Relaxed structures from a DFT study of Pt on C's site in Si2CN4 (Aea2)

They can include metastable forms and reference structures, such as a clean host or a free molecule. Learned potentials proposed many of the starting structures, and made any amorphous part.

A periodic cell (C11N48PtSi24, charge -1, atomic moments summing to 0.8 μB), relaxed in r2SCAN with forces of up to 0.16 eV/Å left:
84
Lattice="10.9346 0 0 5.4673 -6.963 -7.2743 5.4673 6.963 -7.2743" pbc="T T T"
C 16.396 0.054 -14.32
Pt 10.719 -0.184 -14.028
C 13.698 0.106 -11.907
N 13.603 1.306 -11.943
N 13.806 -1.092 -11.803
C 19.022 -0.052 -11.775
N 18.887 1.154 -11.752
N 19.101 -1.254 -11.703
N 15.762 -3.023 -11.385
Si 7.741 -4.011 -9.753
Si 11.433 2.827 -9.752
Si 13.208 -4.148 -9.698
Si 10.489 -2.824 -9.733
Si 15.894 -2.692 -9.705
Si 16.961 2.921 -9.673
Si 8.758 4.242 -9.729
N 10.932 -1.191 -9.558
C 10.926 0.015 -9.615
N 10.915 1.223 -9.623
Si 14.171 4.139 -9.64
N 16.036 -1.037 -9.393
C 16.358 0.122 -9.411
N 16.654 1.29 -9.356
N 17.202 -3.525 -8.978
N 12.96 3.074 -8.978
N 10.263 3.843 -8.966
N 11.698 -3.775 -8.932
N 14.422 -3.198 -8.94
N 8.984 -3.099 -8.947
N 7.528 3.327 -8.944
N 15.703 3.82 -8.892
Si 11.499 -4.121 -7.256
Si 6.134 -3.952 -7.322
Si 14.236 -2.891 -7.261
Si 8.854 -2.688 -7.288
N 12.867 0.89 -7.263
Si 12.972 2.579 -7.316
Si 7.737 2.917 -7.29
Si 10.421 4.206 -7.286
N 5.933 -5.609 -7.244
Si 15.744 3.832 -7.169
N 8.538 -1.05 -7.058
C 13.363 -0.198 -7.113
C 8.42 0.146 -7.117
N 8.327 1.346 -7.125
N 10.965 -5.703 -6.992
N 10.884 5.814 -7.042
N 13.816 -1.296 -6.912
N 13.037 -3.887 -6.51
N 7.6 -3.561 -6.51
N 10.346 -3.068 -6.504
N 15.765 -3.144 -6.534
N 6.21 3.054 -6.525
N 11.563 3.182 -6.528
N 14.304 3.185 -6.503
N 8.884 3.953 -6.529
N 15.488 5.206 -6.165
Si 14.338 4.2 -5.013
Si 7.726 -4.029 -4.865
Si 4.945 -2.805 -4.864
Si 13.15 -4.188 -4.814
Si 10.449 -2.717 -4.815
Si 6.093 2.783 -4.823
Si 11.508 2.918 -4.822
Si 8.76 4.263 -4.839
N 5.226 -1.172 -4.584
C 5.557 -0.017 -4.583
N 10.826 -1.095 -4.532
C 10.935 0.11 -4.541
N 5.901 1.135 -4.519
N 11.034 1.31 -4.488
N 6.198 -3.717 -4.126
N 11.647 -3.713 -4.077
N 3.447 -3.201 -4.105
N 8.929 -3.088 -4.061
N 7.594 3.226 -4.092
N 13.045 3.228 -4.146
N 4.819 3.659 -4.077
N 2.973 -1.076 -2.27
C 8.167 -0.026 -2.153
C 2.781 0.118 -2.242
N 8.094 1.176 -2.194
N 2.603 1.307 -2.171
N 8.21 -1.232 -2.065

A periodic cell (C11N48PtSi24, charge -2, atomic moments summing to 1.6 μB), relaxed in r2SCAN with forces of up to 0.22 eV/Å left:
84
Lattice="10.9346 0 0 5.4673 -6.963 -7.2743 5.4673 6.963 -7.2743" pbc="T T T"
C 16.405 0.043 -14.332
Pt 10.567 -0.22 -14.013
N 13.59 1.309 -11.954
C 13.692 0.11 -11.923
N 13.823 -1.087 -11.813
N 18.862 1.132 -11.729
C 19.108 -0.06 -11.624
N 19.301 -1.234 -11.434
Si 7.746 -3.995 -9.761
Si 11.439 2.821 -9.759
Si 13.197 -4.165 -9.712
Si 10.489 -2.809 -9.746
Si 15.902 -2.732 -9.694
N 10.879 1.222 -9.694
Si 16.959 2.898 -9.671
Si 8.765 4.24 -9.734
C 10.924 0.015 -9.636
Si 14.164 4.104 -9.648
N 10.968 -1.187 -9.526
N 16.056 -1.072 -9.384
C 16.392 0.086 -9.404
N 16.711 1.249 -9.355
N 17.199 -3.586 -8.97
N 12.963 3.035 -8.966
N 10.269 3.832 -8.966
N 11.694 -3.775 -8.939
N 14.423 -3.235 -8.944
N 8.989 -3.097 -8.946
N 7.525 3.34 -8.95
N 15.679 3.759 -8.901
N 12.685 0.788 -7.358
Si 11.497 -4.129 -7.264
Si 6.131 -4.042 -7.302
Si 14.236 -2.921 -7.264
Si 8.858 -2.669 -7.292
Si 13.005 2.474 -7.302
Si 7.712 2.965 -7.286
Si 10.449 4.191 -7.288
C 13.252 -0.264 -7.173
Si 15.621 3.763 -7.166
N 5.995 -5.664 -7.074
N 8.612 -1.011 -7.092
C 8.414 0.177 -7.12
N 8.242 1.368 -7.096
N 10.944 -5.712 -7.021
N 10.915 5.802 -7.039
N 13.78 -1.324 -6.944
N 13.036 -3.917 -6.509
N 7.595 -3.513 -6.515
N 15.767 -3.151 -6.543
N 10.351 -3.073 -6.506
N 6.203 3.171 -6.525
N 11.602 3.173 -6.533
N 8.908 3.954 -6.531
N 14.39 2.8 -6.428
N 15.037 5.139 -6.375
Si 14.333 4.2 -5.044
Si 7.72 -4.021 -4.888
Si 4.942 -2.796 -4.879
Si 13.156 -4.223 -4.809
Si 10.454 -2.734 -4.814
Si 6.081 2.814 -4.848
Si 11.514 2.919 -4.831
Si 8.764 4.263 -4.841
N 5.195 -1.151 -4.606
C 5.544 0.003 -4.627
N 5.909 1.149 -4.587
N 10.832 -1.105 -4.534
C 10.953 0.099 -4.548
N 11.066 1.299 -4.503
N 6.208 -3.683 -4.122
N 11.649 -3.73 -4.077
N 3.449 -3.208 -4.11
N 8.935 -3.108 -4.071
N 7.591 3.231 -4.101
N 13.026 3.288 -4.149
N 4.823 3.682 -4.088
N 10.293 3.922 -4.109
N 3.003 -1.072 -2.271
C 2.81 0.124 -2.275
C 8.141 -0.052 -2.193
N 8.053 1.151 -2.221
N 2.64 1.315 -2.245
N 8.182 -1.259 -2.142

A periodic cell (C11N48PtSi24, charge -2), relaxed in r2SCAN with forces of up to 0.25 eV/Å left:
84
Lattice="10.9346 0 0 5.4673 -6.963 -7.2743 5.4673 6.963 -7.2743" pbc="T T T"
C 16.398 0.044 -14.314
Pt 21.45 -0.151 -14.202
C 13.666 0.086 -11.911
N 13.56 1.285 -11.927
N 13.788 -1.112 -11.817
N 18.858 1.172 -11.718
C 19.105 -0.017 -11.615
N 19.289 -1.191 -11.414
Si 7.746 -4.007 -9.781
Si 13.186 -4.171 -9.703
Si 10.474 -2.819 -9.724
Si 15.901 -2.74 -9.691
Si 11.431 2.814 -9.74
Si 16.948 2.907 -9.667
Si 8.754 4.243 -9.729
C 10.922 0.005 -9.579
N 10.894 1.213 -9.62
Si 14.159 4.108 -9.643
N 10.948 -1.198 -9.483
N 16.066 -1.077 -9.389
C 16.371 0.089 -9.412
N 16.649 1.263 -9.366
N 17.194 -3.609 -8.985
N 12.959 3.043 -8.964
N 10.261 3.837 -8.963
N 11.682 -3.786 -8.933
N 14.417 -3.246 -8.943
N 8.974 -3.116 -8.935
N 7.523 3.318 -8.948
N 15.685 3.802 -8.897
N 6.18 -5.785 -7.437
Si 6.133 -4.131 -7.323
Si 11.481 -4.122 -7.255
Si 14.246 -2.941 -7.259
Si 8.816 -2.707 -7.281
N 12.827 0.832 -7.279
Si 13.004 2.528 -7.298
Si 7.718 2.931 -7.287
Si 10.431 4.192 -7.285
Si 15.7 3.859 -7.163
N 8.527 -1.056 -7.059
C 13.356 -0.243 -7.133
C 8.378 0.138 -7.108
N 8.25 1.335 -7.104
N 10.954 -5.713 -6.995
N 10.897 5.802 -7.026
N 13.847 -1.328 -6.943
N 13.015 -3.896 -6.503
N 7.574 -3.579 -6.494
N 15.764 -3.241 -6.539
N 10.321 -3.077 -6.5
N 14.353 3.043 -6.461
N 6.212 3.147 -6.519
N 11.579 3.168 -6.539
N 8.896 3.937 -6.529
N 15.245 5.22 -6.24
Si 14.341 4.263 -5.01
Si 7.709 -4.041 -4.861
Si 4.944 -2.825 -4.89
Si 13.145 -4.188 -4.804
Si 10.438 -2.723 -4.812
Si 6.073 2.802 -4.837
Si 11.509 2.93 -4.834
Si 8.752 4.243 -4.839
N 5.242 -1.183 -4.644
C 5.543 -0.017 -4.644
N 5.858 1.143 -4.593
N 10.797 -1.092 -4.541
C 10.947 0.109 -4.544
N 11.089 1.305 -4.493
N 13.012 3.329 -4.157
N 6.188 -3.72 -4.109
N 11.639 -3.706 -4.07
N 3.444 -3.186 -4.108
N 8.925 -3.116 -4.062
N 7.583 3.211 -4.093
N 4.824 3.69 -4.077
N 10.279 3.918 -4.107
N 2.746 1.316 -2.413
C 2.839 0.122 -2.329
N 2.976 -1.08 -2.235
C 8.125 -0.057 -2.184
N 8.032 1.143 -2.222
N 8.163 -1.264 -2.121

A periodic cell (C11N48PtSi24, charge -3, atomic moments summing to 0.9 μB), relaxed in r2SCAN with forces of up to 0.33 eV/Å left:
84
Lattice="10.9346 0 0 5.4673 -6.963 -7.2743 5.4673 6.963 -7.2743" pbc="T T T"
C 16.379 -0.007 -14.332
Pt 10.91 -0.015 -13.53
N 13.898 -1.18 -11.684
C 13.741 0.024 -11.685
C 19.025 -0.043 -11.67
N 18.836 1.156 -11.701
N 13.663 1.221 -11.565
N 19.136 -1.235 -11.524
Si 7.732 -4.042 -9.755
Si 10.449 -2.824 -9.758
Si 11.377 2.803 -9.758
Si 14.088 4.027 -9.753
Si 13.137 -4.219 -9.725
Si 15.882 -2.853 -9.675
Si 16.875 2.841 -9.674
Si 8.689 4.199 -9.726
N 10.986 -1.218 -9.573
C 10.913 -0.012 -9.617
N 10.84 1.195 -9.581
N 16.169 -1.197 -9.373
C 16.379 -0.006 -9.407
N 16.59 1.184 -9.367
N 11.636 -3.821 -8.953
N 17.136 -3.789 -8.95
N 14.366 -3.285 -8.956
N 8.941 -3.075 -8.962
N 12.885 3.05 -8.962
N 7.457 3.272 -8.955
N 10.189 3.798 -8.953
N 15.619 3.773 -8.95
Si 11.443 -4.163 -7.275
Si 14.187 -2.962 -7.277
Si 8.855 -2.58 -7.312
N 8.947 -0.881 -7.291
N 12.85 0.857 -7.296
Si 12.969 2.557 -7.31
Si 7.637 2.95 -7.277
Si 10.381 4.148 -7.276
Si 6.19 -3.991 -7.219
C 13.309 -0.247 -7.164
C 8.509 0.231 -7.163
Si 15.626 3.964 -7.217
N 10.929 -5.764 -7.026
N 13.724 -1.364 -6.987
N 8.115 1.356 -6.991
N 10.893 5.75 -7.037
N 15.701 -3.195 -6.552
N 12.982 -3.951 -6.521
N 7.534 -3.172 -6.487
N 10.303 -3.124 -6.527
N 11.523 3.113 -6.527
N 14.297 3.126 -6.479
N 6.124 3.177 -6.55
N 8.842 3.941 -6.521
N 6.523 -5.349 -6.289
N 15.273 5.321 -6.299
Si 7.481 -4.312 -5.065
Si 14.346 4.293 -5.063
Si 4.875 -2.829 -4.877
Si 6.017 2.805 -4.876
Si 13.081 -4.21 -4.814
Si 10.317 -2.84 -4.821
Si 11.506 2.829 -4.822
Si 8.74 4.192 -4.813
C 5.447 -0.012 -4.659
N 5.118 -1.17 -4.632
C 10.912 -0.005 -4.554
N 5.775 1.145 -4.63
N 10.693 -1.193 -4.527
N 11.131 1.183 -4.52
N 11.567 -3.789 -4.082
N 6.107 -3.704 -4.097
N 8.817 -3.252 -4.139
N 3.356 -3.189 -4.115
N 7.537 3.164 -4.115
N 13.004 3.246 -4.138
N 4.786 3.681 -4.096
N 10.257 3.779 -4.084
N 8.16 -1.304 -2.214
N 2.9 -1.122 -2.222
C 8.094 -0.103 -2.237
C 2.794 0.085 -2.243
N 7.997 1.104 -2.219
N 2.718 1.285 -2.226

A periodic cell (C11N48PtSi24, charge -2, atomic moments summing to 1.7 μB), relaxed in r2SCAN with forces of up to 0.15 eV/Å left:
84
Lattice="10.9346 0 0 5.4673 -6.963 -7.2743 5.4673 6.963 -7.2743" pbc="T T T"
C 16.379 -0.007 -14.332
Pt 10.905 -0.011 -13.691
N 13.883 -1.17 -11.726
C 19.006 -0.053 -11.731
C 13.757 0.034 -11.745
N 18.85 1.146 -11.74
N 13.688 1.236 -11.657
N 19.103 -1.252 -11.617
Si 10.45 -2.827 -9.757
Si 11.376 2.803 -9.757
Si 13.142 -4.209 -9.719
Si 7.723 -4.064 -9.74
Si 15.881 -2.849 -9.678
Si 16.877 2.836 -9.677
Si 14.099 4.047 -9.737
Si 8.685 4.188 -9.72
N 10.978 -1.219 -9.581
C 10.912 -0.012 -9.614
N 10.846 1.195 -9.587
N 16.181 -1.198 -9.374
C 16.378 -0.006 -9.407
N 16.576 1.186 -9.369
N 11.635 -3.821 -8.956
N 14.366 -3.266 -8.951
N 8.936 -3.082 -8.971
N 12.89 3.055 -8.973
N 7.457 3.253 -8.951
N 10.19 3.797 -8.956
N 17.129 -3.787 -8.929
N 15.628 3.773 -8.928
Si 11.448 -4.169 -7.276
Si 14.18 -2.943 -7.275
Si 8.876 -2.598 -7.32
N 8.91 -0.908 -7.27
N 12.894 0.884 -7.27
Si 12.947 2.576 -7.319
Si 7.646 2.929 -7.275
Si 10.377 4.152 -7.278
Si 6.158 -3.969 -7.204
Si 15.663 3.945 -7.202
C 13.332 -0.228 -7.14
C 8.49 0.211 -7.143
N 10.931 -5.764 -7.025
N 13.728 -1.351 -6.963
N 8.111 1.34 -6.969
N 10.892 5.75 -7.036
N 12.984 -3.941 -6.522
N 7.566 -3.25 -6.509
N 15.699 -3.165 -6.543
N 10.314 -3.127 -6.521
N 6.127 3.146 -6.543
N 11.512 3.114 -6.521
N 14.259 3.22 -6.505
N 8.84 3.929 -6.522
N 6.425 -5.37 -6.275
N 15.384 5.344 -6.275
Si 7.527 -4.264 -5.04
Si 14.304 4.248 -5.038
Si 4.877 -2.824 -4.863
Si 6.015 2.799 -4.863
Si 13.082 -4.206 -4.818
Si 10.323 -2.833 -4.816
Si 11.499 2.822 -4.816
Si 8.739 4.188 -4.818
N 5.132 -1.174 -4.602
C 5.446 -0.012 -4.63
N 5.759 1.15 -4.6
N 10.691 -1.192 -4.519
C 10.91 -0.005 -4.547
N 11.128 1.183 -4.512
N 11.569 -3.791 -4.083
N 6.117 -3.722 -4.108
N 3.362 -3.2 -4.11
N 8.813 -3.231 -4.127
N 7.53 3.174 -4.11
N 13.009 3.222 -4.129
N 4.777 3.698 -4.107
N 10.254 3.782 -4.085
N 8.174 -1.293 -2.173
N 2.884 -1.136 -2.213
C 8.105 -0.091 -2.217
C 2.783 0.071 -2.223
N 8.013 1.116 -2.212
N 2.702 1.272 -2.187

A periodic cell (C11N48PtSi24, charge +1, atomic moments summing to 2.3 μB), relaxed in r2SCAN with forces of up to 0.34 eV/Å left:
84
Lattice="10.9346 0 0 5.4673 -6.963 -7.2743 5.4673 6.963 -7.2743" pbc="T T T"
C 16.423 0.005 -14.314
Pt 11.586 0.058 -13.374
N 13.105 1.13 -12.231
C 13.658 0.039 -11.966
N 19.308 -1.237 -11.896
C 19.139 -0.043 -11.874
N 18.973 1.15 -11.791
N 14.074 -1.058 -11.741
Si 7.693 -4.092 -9.683
Si 13.173 -4.136 -9.712
Si 10.455 -2.822 -9.733
Si 15.863 -2.742 -9.716
Si 11.429 2.848 -9.716
Si 16.944 2.865 -9.683
Si 14.171 4.131 -9.697
Si 8.724 4.202 -9.704
N 10.885 -1.193 -9.565
C 10.948 0.012 -9.566
N 16.109 -1.098 -9.487
N 11.025 1.217 -9.539
C 16.361 0.077 -9.443
N 16.585 1.257 -9.341
N 11.655 -3.795 -8.955
N 17.145 -3.581 -8.958
N 8.941 -3.131 -8.966
N 12.954 3.151 -8.956
N 14.38 -3.177 -8.945
N 7.509 3.257 -8.938
N 10.234 3.822 -8.945
N 15.7 3.824 -8.938
Si 11.474 -4.161 -7.279
Si 6.033 -3.854 -7.3
Si 14.15 -2.831 -7.276
Si 8.819 -2.71 -7.304
Si 13.07 2.756 -7.285
Si 7.709 2.876 -7.279
Si 10.419 4.179 -7.27
N 5.619 -5.527 -7.157
Si 15.823 3.998 -7.244
N 8.502 -1.076 -7.095
C 13.534 -0.063 -7.056
C 8.379 0.121 -7.081
N 13.437 1.135 -7.053
N 10.978 -5.752 -7.009
N 13.61 -1.264 -7.001
N 8.283 1.32 -7.01
N 10.924 5.763 -6.998
N 5.266 5.561 -6.632
N 13.008 -3.887 -6.526
N 7.531 -3.571 -6.53
N 10.294 -3.14 -6.526
N 15.695 -3.034 -6.519
N 6.157 3.06 -6.544
N 11.571 3.129 -6.521
N 14.315 3.669 -6.524
N 8.86 3.946 -6.527
Si 7.62 -4.05 -4.895
Si 14.2 4.092 -4.86
Si 13.141 -4.193 -4.834
Si 10.411 -2.838 -4.837
Si 4.885 -2.743 -4.827
Si 6.05 2.81 -4.843
Si 11.471 2.782 -4.834
Si 8.794 4.192 -4.839
C 10.885 -0.02 -4.552
N 10.66 -1.205 -4.503
N 5.166 -1.121 -4.522
C 5.507 0.032 -4.535
N 5.855 1.183 -4.479
N 11.093 1.167 -4.535
N 11.63 -3.794 -4.093
N 6.14 -3.698 -4.111
N 8.91 -3.307 -4.079
N 3.399 -3.182 -4.095
N 12.993 3.138 -4.096
N 7.533 3.305 -4.099
N 4.786 3.73 -4.12
N 10.28 3.798 -4.101
N 8.26 -1.213 -2.269
C 8.19 -0.007 -2.285
N 8.109 1.197 -2.262
N 2.905 -1.125 -2.201
C 2.705 0.062 -2.149
N 2.496 1.247 -2.026

A periodic cell (C11N48PtSi24, charge -2, atomic moments summing to 1.7 μB), relaxed in r2SCAN with forces of up to 0.18 eV/Å left:
84
Lattice="10.9346 0 0 5.4673 -6.963 -7.2743 5.4673 6.963 -7.2743" pbc="T T T"
C 16.409 -0.011 -14.36
Pt 10.971 0.009 -13.702
N 19.018 -1.261 -11.772
N 13.933 -1.148 -11.76
C 19.005 -0.054 -11.798
C 13.805 0.056 -11.777
N 18.932 1.152 -11.711
N 13.739 1.259 -11.688
Si 7.754 -4.066 -9.752
Si 10.476 -2.816 -9.779
Si 11.412 2.819 -9.781
Si 14.139 4.064 -9.756
Si 13.168 -4.194 -9.743
Si 15.91 -2.845 -9.695
Si 16.909 2.832 -9.693
Si 8.714 4.19 -9.737
N 11.001 -1.207 -9.627
C 10.95 0.001 -9.645
N 10.9 1.207 -9.604
N 16.208 -1.197 -9.383
C 16.404 -0.005 -9.417
N 16.599 1.187 -9.376
N 11.663 -3.808 -8.976
N 14.396 -3.264 -8.969
N 8.962 -3.067 -8.993
N 12.924 3.075 -8.996
N 7.492 3.244 -8.969
N 10.221 3.803 -8.977
N 15.668 3.782 -8.95
N 17.16 -3.78 -8.947
Si 11.478 -4.172 -7.298
Si 14.201 -2.946 -7.292
Si 8.915 -2.58 -7.34
N 8.996 -0.887 -7.302
N 12.975 0.903 -7.291
Si 12.983 2.592 -7.344
Si 7.677 2.925 -7.291
Si 10.408 4.152 -7.298
Si 6.192 -3.935 -7.219
C 13.356 -0.228 -7.162
C 8.543 0.218 -7.159
Si 15.706 3.966 -7.224
N 10.957 -5.768 -7.063
N 10.925 5.747 -7.057
N 13.689 -1.372 -6.987
N 8.132 1.334 -6.969
N 15.724 -3.139 -6.563
N 6.157 3.145 -6.564
N 13.018 -3.964 -6.54
N 7.593 -3.2 -6.526
N 10.344 -3.133 -6.54
N 11.543 3.11 -6.542
N 14.288 3.257 -6.538
N 8.872 3.929 -6.542
N 6.474 -5.332 -6.291
N 15.461 5.364 -6.293
Si 7.561 -4.24 -5.067
Si 14.315 4.241 -5.065
Si 4.904 -2.804 -4.881
Si 6.041 2.817 -4.883
Si 13.121 -4.213 -4.833
Si 10.366 -2.837 -4.836
Si 11.524 2.819 -4.835
Si 8.772 4.205 -4.839
N 5.149 -1.153 -4.612
C 5.469 0.008 -4.639
C 10.95 -0.009 -4.57
N 5.787 1.169 -4.604
N 10.774 -1.204 -4.544
N 11.125 1.186 -4.534
N 11.602 -3.811 -4.103
N 6.15 -3.701 -4.13
N 3.39 -3.188 -4.13
N 8.849 -3.207 -4.147
N 7.554 3.201 -4.13
N 13.041 3.198 -4.146
N 4.796 3.715 -4.131
N 10.285 3.789 -4.104
N 8.031 1.128 -2.254
N 8.226 -1.276 -2.176
N 2.903 -1.135 -2.227
C 8.14 -0.076 -2.238
C 2.812 0.072 -2.226
N 2.74 1.274 -2.176

A periodic cell (C11N48PtSi24, charge -3, atomic moments summing to 0.8 μB), relaxed in r2SCAN with forces of up to 0.22 eV/Å left:
84
Lattice="10.9346 0 0 5.4673 -6.963 -7.2743 5.4673 6.963 -7.2743" pbc="T T T"
C 16.396 -0.012 -14.349
Pt 11.476 -0.16 -13.374
C 13.269 -0.002 -12.104
N 13.726 -1.167 -11.814
N 18.874 1.175 -11.762
C 19.076 -0.017 -11.722
N 13.653 1.169 -11.703
N 19.219 -1.207 -11.585
Si 7.737 -4.034 -9.79
Si 10.489 -2.862 -9.77
Si 11.421 2.777 -9.776
Si 14.134 4.04 -9.752
Si 13.181 -4.22 -9.741
Si 15.886 -2.795 -9.726
Si 16.896 2.875 -9.693
Si 8.725 4.192 -9.736
N 11.01 -1.249 -9.609
C 10.966 -0.042 -9.62
N 10.907 1.165 -9.555
N 16.159 -1.149 -9.379
C 16.361 0.042 -9.437
N 16.583 1.229 -9.404
N 11.673 -3.845 -8.963
N 17.153 -3.72 -8.976
N 14.393 -3.261 -8.976
N 8.972 -3.11 -8.986
N 12.928 3.052 -8.983
N 7.486 3.264 -8.975
N 10.224 3.775 -8.983
N 15.673 3.833 -8.937
N 9.013 -0.901 -7.355
Si 11.475 -4.174 -7.284
Si 6.208 -3.917 -7.252
Si 14.206 -2.94 -7.302
Si 8.903 -2.594 -7.344
Si 13 2.631 -7.316
Si 7.671 2.91 -7.3
Si 10.388 4.139 -7.305
C 8.553 0.201 -7.211
N 13.037 0.943 -7.175
Si 15.737 4.037 -7.197
C 13.412 -0.196 -7.126
N 10.893 5.747 -7.093
N 10.977 -5.771 -7.016
N 13.749 -1.347 -7.015
N 8.134 1.313 -7.025
N 15.715 -3.194 -6.564
N 6.149 3.088 -6.572
N 8.864 3.899 -6.556
N 13.009 -3.926 -6.535
N 7.574 -3.162 -6.511
N 10.335 -3.133 -6.538
N 11.538 3.125 -6.545
N 14.287 3.356 -6.546
N 6.542 -5.316 -6.372
N 4.659 5.371 -6.182
Si 7.55 -4.318 -5.069
Si 14.427 4.325 -5.068
Si 4.909 -2.847 -4.885
Si 6.061 2.769 -4.883
Si 8.699 4.257 -4.853
Si 13.102 -4.177 -4.832
Si 10.336 -2.815 -4.836
Si 11.514 2.878 -4.835
N 5.155 -1.193 -4.661
C 5.487 -0.038 -4.659
N 10.687 -1.152 -4.579
C 10.909 0.039 -4.579
N 5.814 1.117 -4.597
N 11.125 1.228 -4.518
N 13.035 3.277 -4.169
N 6.133 -3.741 -4.124
N 11.602 -3.74 -4.097
N 3.388 -3.184 -4.129
N 8.847 -3.246 -4.136
N 7.578 3.116 -4.132
N 4.812 3.633 -4.101
N 10.258 3.85 -4.131
C 2.797 0.079 -2.264
N 2.662 1.275 -2.265
N 8.175 -1.299 -2.202
N 2.95 -1.123 -2.223
C 8.133 -0.096 -2.217
N 8.073 1.113 -2.172

A periodic cell (C11N48PtSi24, charge +1, atomic moments summing to 2.2 μB), relaxed in r2SCAN with forces of up to 0.31 eV/Å left:
84
Lattice="10.9346 0 0 5.4673 -6.963 -7.2743 5.4673 6.963 -7.2743" pbc="T T T"
C 16.429 -0.015 -14.318
Pt 11.646 0.022 -13.439
N 13.09 1.094 -12.268
C 13.634 0.006 -11.977
N 19.267 -1.244 -11.872
C 19.146 -0.044 -11.897
N 19.033 1.157 -11.86
N 14.035 -1.097 -11.751
Si 13.146 -4.17 -9.717
Si 7.678 -4.12 -9.689
Si 10.431 -2.83 -9.736
Si 15.839 -2.789 -9.725
Si 11.421 2.833 -9.726
Si 16.959 2.804 -9.703
Si 14.178 4.091 -9.707
Si 8.71 4.184 -9.707
N 10.837 -1.205 -9.524
N 16.065 -1.146 -9.464
C 10.939 -0.003 -9.549
C 16.387 0.012 -9.457
N 11.056 1.197 -9.539
N 16.693 1.173 -9.391
N 11.632 -3.808 -8.967
N 17.123 -3.626 -8.963
N 8.919 -3.157 -8.971
N 14.36 -3.221 -8.955
N 12.938 3.153 -8.965
N 15.691 3.715 -8.956
N 10.22 3.798 -8.953
N 7.503 3.233 -8.939
Si 11.469 -4.172 -7.29
Si 5.994 -3.873 -7.295
Si 14.13 -2.815 -7.299
Si 8.791 -2.742 -7.308
Si 7.702 2.842 -7.281
Si 13.079 2.767 -7.295
Si 15.829 3.964 -7.271
Si 10.407 4.156 -7.278
N 5.491 -5.51 -7.063
N 13.545 -1.249 -7.099
N 8.469 -1.109 -7.078
C 13.528 -0.045 -7.096
C 8.372 0.089 -7.082
N 11.023 -5.775 -7.009
N 13.495 1.157 -7.041
N 8.303 1.292 -7.027
N 10.895 5.745 -7.007
N 5.366 5.536 -6.773
N 12.997 -3.866 -6.539
N 7.504 -3.609 -6.538
N 10.268 -3.179 -6.539
N 15.682 -2.978 -6.535
N 6.144 3.018 -6.547
N 11.573 3.116 -6.531
N 14.313 3.702 -6.528
N 8.848 3.922 -6.536
Si 13.144 -4.195 -4.857
Si 7.605 -4.086 -4.902
Si 10.406 -2.875 -4.853
Si 14.187 4.097 -4.856
Si 4.876 -2.742 -4.831
Si 6.031 2.798 -4.843
Si 11.465 2.751 -4.849
Si 8.78 4.158 -4.847
C 10.896 -0.058 -4.568
N 11.084 1.133 -4.556
N 10.696 -1.247 -4.516
N 5.18 -1.136 -4.461
C 5.478 0.028 -4.489
N 5.782 1.19 -4.436
N 11.622 -3.845 -4.112
N 6.121 -3.721 -4.126
N 8.907 -3.34 -4.091
N 3.385 -3.178 -4.103
N 12.985 3.115 -4.106
N 7.521 3.271 -4.105
N 4.784 3.75 -4.133
N 10.268 3.76 -4.112
N 8.367 -1.232 -2.252
C 8.216 -0.035 -2.275
N 8.063 1.161 -2.26
N 2.881 -1.151 -2.177
C 2.685 0.037 -2.142
N 2.478 1.222 -2.032
